Computed values

r²SCAN+rVV10 predicts that the reaction O-H* + Hf(MeCp)2Me(OMe) → O-Hf(MeCp)2(OMe)* + CH4 (Hf(MeCp)2Me(OMe) = methoxo(methyl)bis(methylcyclopentadienyl)hafnium) at a full inhibitor layer of aniline (bound by aniline + OH* → C6H6N* + H2O; 4.2 per nm²), less one molecule per cell, on amorphous HfO2 with 6.7 OH per nm² (1.19 nm² cell) (remark: not checked against measurements; a surface atom is drawn up, over an unknown barrier; one patch of a glass that a learned potential made) has a reaction energy (from the separated reactants to the adsorbed products) of -0.53 eV and a reaction energy (from the separated reactants to the separated products) of -0.58 eV.
LDA on rescaled PBEsol geometries gives the (5 4 1̄) facet of ruthenium aluminide (space group Pm3̄m) (miscut from (110), without reconstruction) (remark: not checked against measurements) a surface energy of 2.82 J/m2.
r²SCAN+rVV10 predicts that (Y, Ta) co-doped SrTiO₃ perovskite (1 Y and 1 Ta on Ti sites per 8 f.u.) (lowest-energy configuration found, zero stress, space group P1) (remark: not checked against measurements) has a mean bond length of Y of 2.176 Å, a shortest bond of Y of 2.161 Å, an effective coordination number of Y of 6, a largest displacement of Y from its ideal site of 0.05 Å and a largest displacement of O from its ideal site of 0.51 Å.
LAK on r²SCAN geometries predicts that an O atom (bonded to 1 In, 1 Ga and 1 Zn; 3.27 Å from the defect) at interstitial H (charge +1; as a hydroxyl; nearest metals Zn at 2.3 Å, Zn at 2.4 Å, Zn at 2.4 Å, In at 2.5 Å and Zn at 2.6 Å) in amorphous In-Ga-Zn oxide (In:Ga:Zn = 1:1:4) (remark: such values missed their lab check; a learned potential made the glass; includes a lasting rearrangement of the glass) has a quadrupole coupling C_Q of ¹⁷O of 5.12 MHz.
ωB97X-D3(BJ) gives gaseous TiCl2(NH2)⁺ (singlet, cation of: amidodichlorotitanium) a Ti-Cl distance (center to ligand) of 2.117 Å, a Ti-N distance of 1.797 Å, a Cl-Ti-Cl angle of 121 degrees, a smallest Cl-Ti-N angle of 112 degrees and a largest Cl-Ti-N angle of 113 degrees.
HSE06-D3(BJ)//r²SCAN+rVV10 gives the reaction GaH(g) → GaH* (adsorption of a growth species) on H-passivated GaN(0001) (2×2) surface with N adatoms (slab model with a 1.05 nm² lateral cell) (remark: not checked against measurements; a bond of the slab itself opens) an adsorption energy (negative if bound) of -2.62 eV.
r²SCAN + harmonic transition-state theory predicts that an O vacancy near the interface of monoclinic HfO2(001) on amorphous SiO2 (2.2 Å into the amorphous SiO2 from interface 1, total charge +1, reaction: among the atoms of Si-H-Si, a step that breaks Hf-O, Hf-O, Si-O, Si-O and Si-H and forms Si-Si and O-H) (remark: one path at one site in one model; a more direct path may be much lower; may include a change elsewhere in the stack; the products have a lower arrangement; only H's modes are counted; no tunnelling; not checked against measurements) has a kinetic isotope effect on the reverse rate, hydrogen over deuterium (at 125 °C) of 3.8 and a kinetic isotope effect on the reverse rate, hydrogen over deuterium (at 400 °C) of 2.4.
r²SCAN predicts that CsCl-type MgPd (space group Pm-3m) (remark: the lattice has imaginary phonons at 295 K in one or more functionals) has a lattice constant a of 3.154 Å. As measured, it has a = 3.16 Å (diffraction).
transition-state theory on HSE06-D3(BJ)//r²SCAN+rVV10 gives the reaction O-H* + MoCl5 → O-MoCl4* + HCl at a full inhibitor layer of benzenethiol (bound by PhSH + OH* → C6H5S* + H2O; 2.7 per nm²) on amorphous Al2O3 with 7.2 OH per nm² (1.11 nm² cell, gas at 10 Pa) (remark: not checked against measurements; from a constrained structure, not a true saddle; one patch of a glass that a learned potential made; the separated products may be too high; the slab has a lower form; with estimated vibrations) a log10 of the net rate per site in s⁻¹, ignoring competing reactions (250 °C) of -0.3, a log10 of the net rate per site in s⁻¹, ignoring competing reactions (400 °C) of 0.4 and a log10 of the net rate per site in s⁻¹, ignoring competing reactions (550 °C) of -0.1.
harmonic transition-state theory on optB88-vdW//rev-vdW-DF2 predicts that Cl elimination from adsorbed cyclo[C(CH₂CH₃)(SiCl)CHCHCHCH] to adsorbed cyclo[C(CH₂CH₃)(Si)CHCHCHCH] plus adsorbed Cl on the Si-terminated NiSi₂(111) surface (remark: the same calculation in rev-vdW-DF2 missed its lab check on barriers) has a log10 of the forward rate constant in s⁻¹ (200 °C) of 4.2, a log10 of the forward rate constant in s⁻¹ (300 °C) of 6.0, a log10 of the forward rate constant in s⁻¹ (400 °C) of 7.2 and a log10 of the backward rate constant in s⁻¹ (300 °C, per site at unit coverages) of 5.0.
RPBE//rev-vdW-DF2 predicts that the reaction CCHCHCHC* + O* → CCHCHCC* + OH* on Mo(110) (remark: not checked against measurements) has a reaction energy (each species adsorbed separately) of 0.81 eV.
rev-vdW-DF2 predicts that the band of the symmetric N-H stretch of NH2 bonded to Si (4 modes per cell) at the reacting site after the step N-H* + HfCl4 → N-HfCl3* + HCl on (101) surface of α-cristobalite SiO₂ with 4.9 NH₂ groups per nm² (computational cell 1.6 nm² in area) (remark: not checked against measurements; one of several forms of this termination; the product may have lower forms) has an infrared intensity (per cell, field normal to the surface) of 17 km/mol.
r²SCAN+rVV10 predicts that the reaction Zr-O + NH3 → Zr-NH2 + H-O of one molecule with one Zr-O bond in a-ZrO₂ (at one 2.18 Å bond picked for a low product, with the attacked Zr bonded to 6 O, and the leaving O to 4 Zr at angles of 100°, 103° and 106° to the bond) (remark: this method missed its lab check on reaction energies; a learned potential made the glass; other bonds change too; the search is unsure in glasses with a metal; the attacked bond doesn't fully break) has a reaction energy (from the free gas and the empty glass, negative if favourable) of -0.21 eV.
transition-state theory on optB88-vdW//r²SCAN+rVV10 predicts that (2,4-dimethylpentadienyl)(ethylcyclopentadienyl)ruthenium adsorbed on a full inhibitor layer of butanal (bound by butanal → C4H7O* + ½ H2; 5.6 per nm²), less one molecule per cell, on TiN(100) (clean surface) (surface cell area 1.78 nm², p = 10 Pa) (remark: not checked against measurements; with estimated vibrations) has a log10 of the equilibrium fractional coverage by the intact molecule, ignoring reactions (250 °C) of -6.8.
LAK on r²SCAN geometries gives an O atom (bonded to 1 Ga and 2 Zn; 3.81 Å from the defect) at an O vacancy holding one H (charge +1; as H on metal; the missing O was bonded to 1 In, 1 Ga and 2 Zn; nearest metals Ga at 1.9 Å, Zn at 2.0 Å, Zn at 2.4 Å, In at 2.8 Å and Zn at 3.6 Å) in amorphous In-Ga-Zn-O (In:Ga:Zn = 1:3:6) (remark: such values missed their lab check; a learned potential made the glass) a quadrupole coupling C_Q of ¹⁷O of 5.12 MHz.
PBEsol on HSE06 geometries gives a pair made of a substitutional fluorine impurity at the carbon site and nitrogen at an interstitial site in 4H-silicon carbide (4H polytype, charge +1, spin 1/2, on the hexagonal site of C, about Cs symmetry, nucleus: F with 1 Si at 1.62 Å, part of the defect, 1.96 Å from the atom with the most spin) (remark: a lower, rearranged state exists) a net spin on the atom (in its Voronoi cell) of 0.084 electrons.
HSE06 ΔSCF on r²SCAN+rVV10 geometries predicts that an O atom (bonded to C, and to Mg of the surface; accepting an H bond from O) of intact adsorbed acetylacetone (enol) on pristine MgO (100) facet (coverage 0.71 × 10¹⁴ cm⁻²) (remark: not checked against measurements; at best metastable, as a reacted form is lower; less sure, as electrons probably drifted into a level that the hole pulls down) has a core-level O 1s binding-energy shift (relative to O bonded to C in gaseous Hacac) of -0.13 eV.
r²SCAN+rVV10 predicts that complex of Cr_W and a nearby H adatom in unsupported monolayer 2H-WS₂ (remark: a lower bound, as the guest's own compounds aren't counted; not checked against measurements) has a formation energy when neutral (W-rich, with Cr from bcc Cr and H from H2 gas) of 1.71 eV and a formation energy when neutral (S-rich, with Cr from bcc Cr and H from H2 gas) of -0.84 eV.
LAK on r²SCAN geometries predicts that a Ga atom (bonded to 4 O at 1.83 to 1.89 Å) (the higher in coupling of 2 such) in amorphous In-Ga-Zn-O (In:Ga:Zn = 3:1:2) (defect-free quenched configuration #5) (remark: such values missed their lab check; a learned potential made the glass) has a quadrupole coupling C_Q of ⁷¹Ga of 24.0 MHz.
r²SCAN+rVV10 predicts that the reaction HfCl4 → HfCl3* + Cl* (dissociative adsorption) on unpassivated GaAs(110) surface (slab model with a 1.35 nm² lateral cell) (remark: this method missed its lab check on barriers) has an activation barrier (from the adsorbed state) of 0.47 eV, a transition-state energy (relative to the separated reactants) of -0.70 eV, a reverse barrier (from an intermediate) of 0.33 eV and an overall barrier (largest rise from any state to a later one) of 0.47 eV.
r²SCAN+rVV10//rev-vdW-DF2 predicts that the surface step Rh(C₂H₅)(CO)₂* + H* → Rh(CO)₂* + C₂H₆* on the (111) face of rhodium (remark: this method puts whole depositions too far uphill; the slab's lower magnetic state isn't used) has a reaction energy (each species adsorbed separately) of 0.23 eV.
r²SCAN predicts that a Zn atom (bonded to 4 O; 1.78 Å from the defect) at an O vacancy holding one H (charge +1; as H on metal; the missing O was bonded to 1 In and 2 Zn; nearest metals Zn at 1.8 Å, In at 2.2 Å, Zn at 2.3 Å, In at 2.8 Å and Ga at 3.1 Å) in amorphous InGaZnO₄ quenched at 270 K/ps (remark: such values missed their lab check; a learned potential made the glass; includes a lasting rearrangement of the glass) has a quadrupole coupling C_Q of ⁶⁷Zn of -19.9 MHz and a field-gradient asymmetry η of 0.48.
HSE06 gives P21/c Hf₀.₅Zr₀.₅O₂ with 6.25% of the cations replaced by In and 6.25% by Ta (zero pressure, one Hf₁₄Zr₁₄In₂Ta₂O₆₄ SQS) (remark: not checked against measurements) a mean optical permittivity of 4.42.
B2GP-PLYP-D3(BJ)//ωB97X-D3(BJ) predicts that the unimolecular gas-phase decomposition of Rh(CO)(N₂) to Rh(N₂) + CO (remark: not checked against measurements) has a bond dissociation energy at 0 K of 2.26 eV.
rev-vdW-DF2//r²SCAN+rVV10 gives HfCp(NMe2)3 adsorbed on fluorinated β-Ga2O3(010), with 2.9 terminal F and 8.7 bridging F per nm² (associative (non-dissociative) adsorption at 0.73 nm⁻²) (remark: not checked against measurements; the surface is metastable, as it has a lower form) an adsorption energy (negative if bound) of -2.75 eV.
CCSD(T)//ωB97X-D3(BJ) predicts that the electron-induced loss of a singly charged fluorine cation from gas-phase RhF₂(OH) leaving neutral RhF(OH) and 2 free electrons (remark: not checked against measurements) has a thermochemical threshold energy at 0 K of 20.35 eV.
ωB97M-V/SMD//B3LYP-D4 gives the fifth intermediate in the aqueous cleavage of the Si-O bond of Si(NH2)2(OH)-OSiH3 (a cluster model of silicon oxynitride) by HF with H3O⁺ (3 further explicit waters, etchant at 1 mol/L, its parts already together, associative path; at this point: adduct) a Si-O Wiberg bond order (bond to the leaving group) of 0.41, an intrinsic atomic orbital charge on the central Si of 1.84 e, an intrinsic atomic orbital charge on the leaving O of -0.85 e and a Si-F Wiberg bond order (new bond) of 0.49.
DD-r²SCAN predicts that a substitutional magnesium impurity at the hafnium site in HZO (space group Pc) (total magnetization (μB): 1 for q = -1, 0 for q = -2) (remark: one charge is never the lowest (negative U); such values missed their lab check) has an effective phonon energy (charge -1, along the -1/-2 configuration coordinate) of 33 meV, a relaxation energy (charge -2, from the geometry of charge -1) of 1.49 eV, a Huang Rhys factor (charge -2, from the geometry of charge -1) of 35, an effective phonon energy (charge -2, along the -1/-2 configuration coordinate) of 38 meV and an emission width at 0 K (electron capture at charge -1) of 0.59 eV.
optB88-vdW//rev-vdW-DF2 predicts that Ru(101̄5) with adsorbed cyclo-C(CH₂CH₂)CH(O)CHCHCHCH (remark: the same calculation in rev-vdW-DF2 missed its lab check) has a formation energy (against CH4(g), H2O(g) and H2(g)) of 5.77 eV.
HSE06 on r²SCAN geometries gives an O atom (bonded to 4 In; 3.11 Å from the defect) at interstitial H (charge +1; as a hydroxyl; nearest metals In at 2.4 Å, In at 2.6 Å, In at 2.7 Å, Zn at 2.7 Å and In at 3.1 Å) in amorphous In-Ga-Zn-O (In:Ga:Zn = 4:1:1) (remark: such values missed their lab check; a learned potential made the glass; the sign means little, as η is near 1) a quadrupole coupling C_Q of ¹⁷O of 2.82 MHz.
r²SCAN gives the La-Pd-Sn compound LaPdSn₂ (space group Cmcm) (structure optimized with r2SCAN, axes chosen so that b > c > a) a product ρλ of resistivity and mean free path (constant mean free path, along a) of 16.8 ×10⁻¹⁶ Ω m², a product ρλ of resistivity and mean free path (constant mean free path, along b) of 32.3 ×10⁻¹⁶ Ω m², a product ρλ of resistivity and mean free path (constant mean free path, along c) of 15.3 ×10⁻¹⁶ Ω m² and a product ρλ of resistivity and mean free path (constant mean free path, from the conductivity's mean over directions) of 19.2 ×10⁻¹⁶ Ω m².
r²SCAN ΔSCF on r²SCAN+rVV10 geometries gives a C atom (bonded to 2 H and 2 C) of intact adsorbed EtCOOH on bare Ir(111) (coverage 0.98 per nm²) (remark: not checked against measurements) an initial-state part of the C 1s shift (relative to C bonded to 2 H and 2 C in gaseous EtCOOH, after adding the adsorbate-free surface's work function) of 1.35 eV.